Computed values

crystal & space group & case & method & calculated smallest direct gap [eV] & experiment \\
\hline
ordered Mg₀.₅Cd₀.₅S & #141 & - & HSE06 & 2.540 & - \\
PdKCsCl₄ & #47 & ε_biax = -1.5% in the (001) plane & B3PW91 & 3.506 & - \\
post-perovskite magnesium metagermanate & #63 & - & HSE06 & 4.734 & MgGeO3 (Pbca): optical gap = 5.68 eV (polycrystal, 295 K, diffuse reflectance) \\
Pb₃S₂Se & #71 & - & PBE0-1/3 & 1.467 & - \\